| Compound | Symmetry | experiment | Method | Volume [Å³ per atom] |
|---|---|---|---|---|
| triclinic CaCu$_2$(P$_2$O$_7$)$_2$ | #2 | - | r2SCAN | 12.6 |
| hexagonal K$_2$Mn$_3$V$_2$O$_8$(CO$_3$) | #176 | volume 13.81 Å³/atom (293 K, diffraction) | r2SCAN+U | 13.7 |